Computed values

compound, symmetry, theory, remark, volume [Å³ per atom], lab value
B1 HfC, -, r2SCAN+D4, -, 12.4, -
B2 RhGa, -, PBE+D3, -, 13.5, volume = 13.55 Å³/atom (diffraction)
Bi12TiO20, I23, HSEsol, -, 15.6, "volume = 16.09 Å³/atom (293 K, diffraction)"
2H-WSe2, "P6_3/mmc, no. 194", revPBE, it relaxed far from the starting structure, 31.0, volume = 20.26 Å³/atom (diffraction)
PbBi2S4, Pnma, LAK, it relaxed far from the starting structure, 28.2, volume = 24.86 Å³/atom (diffraction)
Cs2Cd3Te4, "Ibam, no. 72", LAK, -, 41.2, volume = 37.08 Å³/atom (diffraction)
NiSO4, "Cmcm, no. 63", revPBE, -, 11.6, volume = 10.68 Å³/atom (diffraction)
YbIn3, "Pm-3m, no. 221", PBE+D3, -, 24.0, volume = 24.51 Å³/atom (diffraction)
NaCrSi2O6, "C2/c, no. 15", LAK, -, 10.6, volume = 10.46 Å³/atom (diffraction)
hexagonal WC, -, rev-vdW-DF2, -, 10.4, volume = 10.32 Å³/atom (diffraction)
Heusler Pd2ZrAl, -, revPBE+D3, -, 16.0, -
Pt2Al3, P-3m1, OFR2, -, 15.8, -
Gd5Si3, "P6_3/mcm, no. 193", r2SCANh, -, 25.6, volume = 25.19 Å³/atom (diffraction)
CoB, "Pnma, no. 62", optB86b-vdW, -, 7.7, volume = 7.86 Å³/atom (diffraction)
A15 V3Si, "Pm-3n, no. 223", r2SCAN, -, 12.8, volume = 13.30 Å³/atom (diffraction)
zinc-blende GaP, F-43m, r2SCAN-L, -, 20.3, volume = 20.24 Å³/atom (diffraction)
Re3B, "Cmcm, no. 63", vdW-DF-cx, -, 12.3, volume = 12.21 Å³/atom (diffraction)
NaLuS2, "R-3m, no. 166", optB86b-vdW, -, 21.4, "volume = 21.69 Å³/atom (300 K, diffraction)"
NbBr5, "P-1, no. 2", PBEsol, -, 31.6, "volume = 30.28 Å³/atom (215 K, diffraction)"
CdI2-type TiCl2, P-3m1, B3LYP, it relaxed far from the starting structure, 41.6, -
FeSi2, "Cmce, no. 64", LAK, -, 12.4, volume = 12.54 Å³/atom (diffraction)
Tl3AsSe3, R3m, HSE06+D3, -, 27.4, volume = 28.50 Å³/atom (diffraction)
ScNi2, Fd-3m, vdW-DF3-opt2, -, 13.4, volume = 13.84 Å³/atom (diffraction)
monoclinic KLuW2O8, -, r2SCAN+rVV10, -, 12.7, "volume = 12.78 Å³/atom (293 K, diffraction)"
Pb7Bi4Se13, "C2/m, no. 12", PBE0, -, 29.8, "volume = 28.80 Å³/atom (300 K, diffraction)"
chalcopyrite AgAlSe2, "I-42d, no. 122", BLYP, -, 26.7, volume = 23.83 Å³/atom (diffraction)
hexagonal CuS, -, r2SCAN, -, 16.8, "volume = 16.82 Å³/atom (55 K, diffraction)"
CdCl2-type NiCl2, -, r2SCAN, -, 20.8, volume = 20.31 Å³/atom (diffraction)
PtPb, P63/mmc, PBE, -, 23.2, volume = 21.49 Å³/atom (diffraction)
(NH4)6Sb4(SO4)3F12, "P3, no. 143", r2SCAN, -, 10.3, -
spinel CdCr2Se4, "Fd-3m, no. 227", PBE+D3, D3 may have made this false, 21.9, volume = 22.07 Å³/atom (diffraction)
fluorite-type AuGa2, -, BLYP, -, 22.1, volume = 18.57 Å³/atom (diffraction)